Simulation summary

acetone adsorbed on Si0.5Ge0.5(100)-(2×1), with one H on each dimer atom, coverage 0.82 per nm², reacted: C3H7O (with H from the surface, on Si) by HSE06-D3//r2SCAN+rVV10 (remark: not checked against measurements; one random arrangement of the alloy; other products may be lower) => energy change on reactive adsorption of the gas-phase molecule (negative if exothermic) -1.82 eV
hexagonal La2O3 (space group P-3m1), Ge on La's site, charge +1 by r2SCAN (remark: such values missed their lab check) => O 1s binding energy shift from the defect-free crystal in the initial-state approximation, for one atom 1.8 Å from the defect centre (lower value of 2 site types at this distance) 0.94 eV, O 1s BE(defective) − BE(pristine), initial state only, 3-atom mean for the higher-valued of 2 kinds of site at 1.8 Å from the defect centre 1.06 eV, mean initial-state O 1s binding energy shift of 3 atoms at 3.6 Å from the defect centre, relative to the pristine crystal -0.26 eV
gas-phase dissociative ionization e⁻ + RhCp(OH2) → RhCp⁺ + H2O + 2 e⁻ by ωB97M-V//ωB97X-D3(BJ) (remark: not checked against measurements) => 0 K thermochemical limit for the reaction 7.10 eV
SnCu4Sc (space group F-43m), cell and coordinates from the r²SCAN meta-GGA by PBEsol + Boltzmann transport with a constant mean free path (remark: not checked against measurements; the lattice has imaginary phonons at 295 K in one or more functionals) => transverse orbital magnetoresistance Δρ/ρ at Bλ = 100 T nm (averaged over three axes) 1.5 %, transverse orbital magnetoresistance Δρ/ρ at Bλ = 1000 T nm (averaged over three axes) 31 %, relative resistivity change from orbital motion in a longitudinal magnetic field, averaged over three axes at Bℓ = 100 T nm 0.85 %, relative resistivity change from orbital motion in a longitudinal magnetic field, averaged over three axes at Bℓ = 1000 T nm 13 %
InGaZnO4 in the amorphous state, In atom (with a share of the trapped electrons; neighbours O at 2.11, 2.16 and 2.34 Å; nearest metal Ga at 2.62 Å; 1.58 Å from the defect) at an O vacancy (charge 0; the missing O was bonded to 1 In, 1 Ga and 1 Zn; nearest metals In at 1.6 Å, Ga at 1.6 Å, Zn at 2.7 Å, Zn at 3.1 Å and Ga at 3.4 Å) by LAK on r2SCAN geometries (remark: such values missed their lab check, which had only other elements; a learned potential made the glass; the sign means little, as η is near 1) => ¹¹⁵In C_Q 406 MHz, quadrupolar asymmetry parameter η_Q 0.98
methylated a-SiO2 (SiOCH model) with 2.8 Si-CH3 and 1.4 OH per nm², HfI4 adsorbed, 1.45 nm² supercell by transition-state theory on r2SCAN+rVV10 (remark: not checked against measurements; one patch of a glass that a learned potential made; the slab may have a lower form) => Arrhenius desorption activation energy of the intact molecule at 250 °C 0.81 eV, log10 of the frequency factor for molecular desorption in s⁻¹ at 250 °C 17.8, log10[k_des,mol (s⁻¹)] at 150 °C 8.1, log10[k_des,mol (s⁻¹)] at 250 °C 10.0, log10[k_des,mol (s⁻¹)] at 350 °C 11.2, log10[k_des,mol (s⁻¹)] at 450 °C 12.1
the reaction cyclo[CH2CHCHCHCHCHCHCH]* + O* → cyclo[CCHCH2CHCHCHCHCH]* + OH* on Cu(111) by optB88-vdW//rev-vdW-DF2 (remark: not checked against measurements) => energy of reaction with all species adsorbed separately 0.32 eV
unsupported 5-cation-layer Hf0.5Zr0.5O2 (101) slab cleaved from the tetragonal P42/nmc phase, orientation given in the axes of a 3.6 × 3.6 × 5.2 Å cell, Hf planes alternating with Zr planes, 5 H2O per surface, in-plane cell area 45 Å² by one-shot HSE06 on r2SCAN+rVV10 orbitals and geometries (remark: this method missed its lab check; some molecules are loosely bound and turn easily; sensitive to the arrangement of H; the k-mesh can miss a band edge) => bulk-based ionization potential (IP) of the surface with higher E_vac 6.96 eV, IP (bulk VBM, lower-vacuum-level side) 6.07 eV
solid Al(CH2tBu)2(acac) (CH2tBu has SMILES CC(C)(C)[CH2-]), molecular crystal, space group P-1, 2 formula units per primitive cell, hypothetical packing copied from the In analogue by rev-vdW-DF2 (remark: this method missed its lab check on differences between like compounds; this functional's sublimation energies depend on the pseudopotentials) => energy of sublimation in the static-lattice approximation 111.4 kJ/mol, heat of sublimation at 298 K (approximated as static energy − 2RT) 106.5 kJ/mol, negative of the intermolecular contribution to the lattice energy (−U_inter) 114.3 kJ/mol, energy change on relaxing an isolated molecule from its crystal geometry -2.9 kJ/mol
monoclinic HfO2 (space group P21/c), C on O's site, on the O site with 3 Hf neighbours at a mean 2.08 Å, net spin 1 μB at charge +5 and 0 μB at charge +4 by DD-r2SCAN (remark: it has rearranged away from the named sites; one charge is never the lowest (negative U)) => (5+/4+) thermodynamic transition level above the valence band edge 1.81 eV, (5+/4+) thermodynamic transition level below the conduction band edge 4.77 eV
Rh (space group Fm-3m), free-standing 1.1 nm thick (111) film, 5 atomic layers, with 8 F atoms/nm² adsorbed in an ordered layer on the top face, 300 K, current along [10-1] by r2SCAN (remark: not checked against measurements; for the clean film: magnetic here, unlike the bulk, perhaps spuriously; for the clean film: functionals differ widely on its moments) => ballistic conductance relative to the clean film along the same crystal direction 0.844
bare Pt(111), reaction [C4H9S]* + Ru(tmm)(CO)3 → [C4H9S]Ru(tmm)(CO)2* + CO (Ru(tmm)(CO)3 = tricarbonyl(trimethylenemethane)ruthenium) at a full inhibitor layer of butanethiol (bound by BuSH → C4H9S* + ½ H2; 5.4 per nm²), 1.67 nm² cell by rev-vdW-DF2//r2SCAN+rVV10 (remark: not checked against measurements; from a constrained structure, not a true saddle) => saddle-point energy relative to the isolated reactants 4.94 eV, ΔE‡ (from the adsorbed state) 5.28 eV
aqueous Si–Si bond cleavage in Si(OH)3-SiH3 (a cluster model of silicon) by H2O with the assistance of NH3, 3 additional explicit water molecules, 1 M etchant, associative mechanism by ωB97M-V/SMD//B3LYP-D4 (remark: this method missed its lab check; the change with temperature is unreliable) => ΔG‡(80 °C, largest rise from reactants or any earlier minimum) 74.8 kJ/mol, log10 of the Eyring rate constant per bond (s⁻¹) at 80 °C and 1 M etchant 1.8
CoAl (cobalt aluminide) (space group Pm-3m) by PBEsol on rescaled r2SCAN geometries (remark: run without spin, though r2SCAN would give the crystal moments) => E_form -0.6 eV per atom; vs measured: formation enthalpy = -108 kJ/mol (give or take 0.03, by calorimetry, though another measurement gave -0.694 eV)
reaction SiHFI2(g) + e⁻ → SiFI2⁺(g) + H(g) + 2e⁻ by PBE0-D3(BJ)//ωB97X-D3(BJ) (remark: not checked against measurements) => 0 K thermochemical limit for the reaction 11.16 eV
the reaction COOH* → CO* + OH* on Ru/Si-terminated CsCl-type RuSi(110) by harmonic transition-state theory on rev-vdW-DF2 (remark: this method missed its lab check on barriers) => decadic logarithm of the forward rate coefficient in s⁻¹ at 200 °C 10.6, decadic logarithm of the forward rate coefficient in s⁻¹ at 300 °C 11.1, decadic logarithm of the forward rate coefficient in s⁻¹ at 400 °C 11.6, log10(k_rev/s⁻¹) at 300 °C, per site at unit coverages 1.2
α-PbO2-structured TiO2 with 2 Ga_Ti and 2 Ta_Ti substitutions in 8 formula units, lowest arrangement found, stress-free, space group Cc by HSE06 on r2SCAN+rVV10 geometries (remark: not checked against measurements; the α-PbO2-type cell's phonons weren't tested) => calculated electronic band gap 4.4 eV
isolated neutral Cr–Xe atom pair, lowest electronic state found, classical scattering, repulsive part of the potential, vs. center-of-mass energy by scalar-relativistic MP2 (remark: not checked against measurements; less sure, as one determinant describes the pair poorly) => transport cross-section σ_tr at E = 100 eV 4.76 Å², transport cross-section σ_tr at E = 300 eV 2.90 Å², transport cross-section σ_tr at E = 1000 eV 1.51 Å², transport cross-section σ_tr at E = 3000 eV 0.784 Å²
HCl-adsorbed bixbyite Y2O3(111) (9.3 HCl/nm², initially bare), 1.94 nm² surface cell by HSE06//r2SCAN+rVV10 (remark: a rebuilt layer, which a real surface needn't reach) => vacuum level shift relative to the unmodified surface, referenced to the electrostatic potential deep in the slab 1.96 eV
gas-phase dissociative ionization e⁻ + MoCl3(NEtMe) → MoCl2(NEtMe)⁺ (rearranged) + Cl + 2 e⁻ by r2SCAN-D4//ωB97X-D3(BJ) (remark: not checked against measurements) => 0 K thermochemical limit for the reaction 11.00 eV
C4H5NO4²⁻ coordination to aqueous [Cu(H2O)4]⁺ forming [Cu(C4H5NO4)(H2O)]⁻ with loss of 3 H2O, ligand, in any protonation state: L-aspartate by ωB97M-V/SMD//B3LYP-D4 with 12 explicit outer waters plus a DLPNO-CCSD(T) correction found without them (remark: the same calculation in ωB97M-V/SMD missed its lab check; the method's mean absolute error on like measurements is 2.3 log units) => log₁₀ K_bind (25 °C) 12.1
Ru(0001) with 1.0 O per nm² on its terrace, etch step *RuO + *O → RuO2(g) (the Ru is an adatom, and takes O from the terrace), 1.01 nm² cell by rev-vdW-DF2//r2SCAN+rVV10 (remark: not checked against measurements; a higher saddle may lie on the way; a structure isn't fully relaxed; its electronic state is in doubt; the open-shell product is less sure; the saddle may be that of another motion) => overall activation barrier including product desorption (maximum energy increase from any state to a subsequent one) 5.18 eV
fluorinated β-Ga2O3(010) with 11.6 F/nm², ligand transfer F* + Si(CH3)4 → CH3* + SiF(CH3)3, which hands CH3 to a top Ga atom (originally bonded to 3 F and 2 O), 1.37 nm² surface cell by RPBE//r2SCAN+rVV10 (remark: not checked against measurements; the product has a lower form; the surface is metastable, as it has a lower form) => reaction energy from the separated reactants to the separated products 0.00 eV, reaction energy of the product desorption step 0.44 eV
reaction [Sb(OH)3] + NH3 ⇌ [Sb(NH3)(OH)3] in aqueous solution by DLPNO-CCSD(T)/CBS//B3LYP-D4 plus ωB97M-V/SMD solvation with no outer waters (remark: not checked against measurements, and ωB97M-V/SMD's mean absolute error on binding constants is 8.1 log units) => log10(K_eq) at T = 25 °C -3.5
AlIn3As4 (space group P-43m), Al-site Ru, alloy with ordered site occupancies by DD-RSH-CAM => Ru–As nearest-neighbour bond length for charge 0 2.39 Å, Ru off-site displacement, q = 0 0.11 Å, Ru–As nearest-neighbour bond length for charge -1 2.43 Å, Ru off-site displacement, q = -1 0.01 Å
amorphous oxide with a metal composition of In:Ga:Zn = 1:3:6, Zn atom (neighbours O at 1.91, 1.93, 1.99 and 2.05 Å; nearest metal Ga at 2.87 Å), defect-free, melt-quenched sample 4 by r2SCAN (remark: not checked against measurements; a learned potential made the glass) => initial-state Zn 1s core-level binding energy shift relative to the Zn average in the defect-free film -0.30 eV
polar Pca2₁ ZrO2 with anion-site N at 3.12% and charge-compensating O vacancies at 1.56% of the O sites, stress-free Zr32O61N2 supercell, lowest-barrier unconstrained polarization reversal pathway found in 32 f.u. by HSE06 on r2SCAN+rVV10 geometries => calculated electronic band gap (at the transition state) 4.8 eV
Ce-alloyed polar Pca2₁ Hf0.5Zr0.5O2 with Ce on 18.8% of cation sites, 0 GPa, one Hf13Zr13Ce6O64 quasirandom supercell, lowest of the unconstrained ferroelectric switching paths found, 32 formula units by PBEsol (remark: not checked against measurements) => polarization switching barrier 16.0 meV per formula unit
amorphous InZnO_x (In/Zn = 1/2), O atom (bonded to 1 In and 3 Zn; 3.97 Å from the defect) at an O vacancy (charge 0; the missing O was bonded to 4 In; nearest metals In at 1.7 Å, In at 1.8 Å, In at 2.5 Å, Zn at 2.9 Å and In at 2.9 Å) by r2SCAN (remark: not checked against measurements; a learned potential made the glass; includes a lasting rearrangement of the glass; with the core hole its sign may differ) => initial-state O 1s core-level binding energy shift relative to the O average in the defect-free film 0.25 eV, ΔE_B(O 1s, initial state) with respect to the same site in the defect-free cell 0.20 eV
amorphous In-Ga-Zn oxide (In:Ga:Zn = 2:1:2), O atom (bonded to 1 Ga and 3 Zn; 2.48 Å from the defect) at an O vacancy (charge +2; the missing O was bonded to 1 Ga and 3 Zn; nearest metals Ga at 2.1 Å, Zn at 2.2 Å, Zn at 2.3 Å, Zn at 2.7 Å and Zn at 3.2 Å) by r2SCAN (remark: such values missed their lab check; a learned potential made the glass; includes a lasting rearrangement of the glass) => ¹⁷O C_Q -2.65 MHz, quadrupolar asymmetry parameter η_Q 0.62
amorphous oxide with a metal composition of In:Ga:Zn = 2:2:1, In atom (bonded to 6 O; to 5 O without the defect; 3.78 Å from the defect) at interstitial H (charge +1; as a hydroxyl; nearest metals Ga at 2.4 Å, In at 2.6 Å, In at 2.7 Å, In at 3.0 Å and Ga at 3.3 Å) by r2SCAN (remark: not checked against measurements; a learned potential made the glass; includes a lasting rearrangement of the glass; without the cell's charged background, about 0.2 eV higher per unit of positive charge; with the core hole its sign may differ) => initial-state In 1s core-level binding energy shift relative to the In average in the defect-free film 0.20 eV, ΔE_B(In 1s, initial state) with respect to the same site in the defect-free cell 0.05 eV
the reaction Al(CH3CH(CH2)CH3)Cl* → Al(CH3CH(CH2)CH3)* + Cl* on Al-terminated Al3Ti(110) by optB88-vdW//rev-vdW-DF2 (remark: this method puts whole depositions too far uphill) => energy of reaction with all species adsorbed separately 0.26 eV